HSE06 gives ScCoCa3O6 (#167) a clamped-ion dielectric permittivity ε(∞) of 4.05, a refractive index n of 2.01, an optical anisotropy Δn of 0.170, a R (below E_g) of 0.113 and an α_e of 15.3 Å³ per formula unit.
PBEsol+U predicts that EuLi2SiO4 (#152) has a clamped-ion dielectric permittivity ε(∞) of 3.26, a vibrational part of the static dielectric constant of 5.78, a refractive index n of 1.81, an optical anisotropy Δn of 0.010, a R (below E_g) of 0.082 and an α_e of 9.22 Å³ per formula unit.
HSE06 gives VMn2O6 (#136) a clamped-ion dielectric permittivity ε(∞) of 8.78, a refractive index n of 2.96, an optical anisotropy Δn of 0.124, a R (below E_g) of 0.245 and an α_e of 14.7 Å³ per formula unit.
r²SCAN predicts that Ca6Ge2NF (#225) (remark: has imaginary modes) has a clamped-ion dielectric permittivity ε(∞) of 13.7, a refractive index n of 3.70, an optical anisotropy Δn of 0.000, a R (below E_g) of 0.330, an α_e of 42.0 Å³ per formula unit and an ω_LO,max of 491 cm^-1.
r2SCAN and r2SCAN+rVV10 gives Mg5BaSb4 (#164) a clamped-ion dielectric permittivity ε(∞) of 10.0, a vibrational part of the static dielectric constant of 11.0, a refractive index n of 3.16, an optical anisotropy Δn of 0.113, a R (below E_g) of 0.270 and an α_e of 51.9 Å³ per formula unit.
HSE06 gives K3BAs2 (#15) a clamped-ion dielectric permittivity ε(∞) of 4.36, a refractive index n of 2.09, an optical anisotropy Δn of 0.537, a R (below E_g) of 0.124 and an α_e of 22.9 Å³ per formula unit.
HSE06 predicts that SmAlO3 (Pnma) has a clamped-ion dielectric permittivity ε(∞) of 3.94, a refractive index n of 1.98, an optical anisotropy Δn of 0.034, a R (below E_g) of 0.109 and an α_e of 6.17 Å³ per formula unit.
HSE06 gives Zn2CdMgTe4 (#121) a clamped-ion dielectric permittivity ε(∞) of 6.60, a refractive index n of 2.57, an optical anisotropy Δn of 0.002, a R (below E_g) of 0.193 and an α_e of 38.5 Å³ per formula unit.
r²SCAN gives BaAl2Ge2O8 (C2/c) a clamped-ion dielectric permittivity ε(∞) of 2.69, a vibrational part of the static dielectric constant of 4.86, a refractive index n of 1.64, an optical anisotropy Δn of 0.016, a R (below E_g) of 0.059 and an α_e of 17.0 Å³ per formula unit.
HSE06 predicts that AlTlCl4 (#62) has a clamped-ion dielectric permittivity ε(∞) of 2.93, a refractive index n of 1.71, an optical anisotropy Δn of 0.051, a R (below E_g) of 0.069 and an α_e of 15.8 Å³ per formula unit.
HSE06 gives VRhO4 (#109) a clamped-ion dielectric permittivity ε(∞) of 10.5, a refractive index n of 3.24, an optical anisotropy Δn of 0.347, a R (below E_g) of 0.279 and an α_e of 11.0 Å³ per formula unit.
HSE06 gives Zr3HfS8 (#166) a clamped-ion dielectric permittivity ε(∞) of 6.97, a refractive index n of 2.64, an optical anisotropy Δn of 0.788, a R (below E_g) of 0.203 and an α_e of 44.4 Å³ per formula unit.
r²SCAN predicts that Ca6GeO8 (#225) has a clamped-ion dielectric permittivity ε(∞) of 3.37, a vibrational part of the static dielectric constant of 8.24, a refractive index n of 1.84, an optical anisotropy Δn of 0.000, a R (below E_g) of 0.087 and an α_e of 21.9 Å³ per formula unit.
In the lab, TiSrO3 (Pm-3m) shows an electronic permittivity of 6.1 (from refractive index squared) and a refractive index of 2.49 (average index, visible). In the lab, TiSrO3 (phase not stated) shows a size of the birefringence of 0.001 (single crystal, 99% 18O-substituted, ferroelectric, approximate low-temperature maximum, zero field, rotating analyzer). HSE06 gives tetragonal TiSrO3 (#140) a clamped-ion dielectric permittivity ε(∞) of 5.08, a refractive index n of 2.25, an optical anisotropy Δn of 0.003, a R (below E_g) of 0.149 and an α_e of 8.20 Å³ per formula unit.
HSE06 gives TaCa3N3 (#63) a clamped-ion dielectric permittivity ε(∞) of 8.11, a refractive index n of 2.85, an optical anisotropy Δn of 1.451, a R (below E_g) of 0.231 and an α_e of 20.1 Å³ per formula unit.
HSE06 gives CuLaSeS (#14) a clamped-ion dielectric permittivity ε(∞) of 8.05, a refractive index n of 2.84, an optical anisotropy Δn of 0.109, a R (below E_g) of 0.229 and an α_e of 14.6 Å³ per formula unit.
r²SCAN gives MgNb2O6 (P42/mnm) (remark: has imaginary modes) a clamped-ion dielectric permittivity ε(∞) of 5.40, a refractive index n of 2.32, an optical anisotropy Δn of 0.106, a R (below E_g) of 0.159, an α_e of 14.6 Å³ per formula unit and an ω_LO,max of 857 cm^-1.
HSE06 gives CoMgP4O12 (#15) a clamped-ion dielectric permittivity ε(∞) of 2.55, a refractive index n of 1.60, an optical anisotropy Δn of 0.018, a R (below E_g) of 0.053 and an α_e of 17.3 Å³ per formula unit.
As measured, GaSb (F-43m) has an electronic permittivity of 14.4 (optical dielectric constant) and a refractive index of 3.9. r2SCAN and r2SCAN+rVV10 gives wurtzite GaSb (#186) a clamped-ion dielectric permittivity ε(∞) of 13.9, a vibrational part of the static dielectric constant of 1.02, a refractive index n of 3.73, an optical anisotropy Δn of 0.049, a R (below E_g) of 0.334 and an α_e of 11.0 Å³ per formula unit.
HSE06 predicts that MnAlF5 (Cmcm) has a clamped-ion dielectric permittivity ε(∞) of 2.03, a refractive index n of 1.43, an optical anisotropy Δn of 0.017, a R (below E_g) of 0.031 and an α_e of 5.17 Å³ per formula unit.
r²SCAN predicts that SnHf3O8 (#3) has a clamped-ion dielectric permittivity ε(∞) of 4.32, a vibrational part of the static dielectric constant of 14.3, a refractive index n of 2.08, an optical anisotropy Δn of 0.069, a R (below E_g) of 0.123 and an α_e of 18.3 Å³ per formula unit.
r2SCAN+U and HSE06 predicts that WO5P (#19) has a clamped-ion dielectric permittivity ε(∞) of 4.18, a vibrational part of the static dielectric constant of 6.53, a refractive index n of 2.04, an optical anisotropy Δn of 0.337, a R (below E_g) of 0.118 and an α_e of 11.9 Å³ per formula unit.
HSE06 predicts that SrBaTeSe (#160) has a clamped-ion dielectric permittivity ε(∞) of 5.04, a refractive index n of 2.25, an optical anisotropy Δn of 0.000, a R (below E_g) of 0.147 and an α_e of 20.0 Å³ per formula unit.
Experiment gives KSr(CO3)F (P-6m2) a size of the birefringence of 0.1049 (at 1064 nm, refractive indices measured at five wavelengths). HSE06 predicts that KSr(CO3)F (P-6m2) has a clamped-ion dielectric permittivity ε(∞) of 2.20, a refractive index n of 1.48, an optical anisotropy Δn of 0.106, a R (below E_g) of 0.038 and an α_e of 7.66 Å³ per formula unit.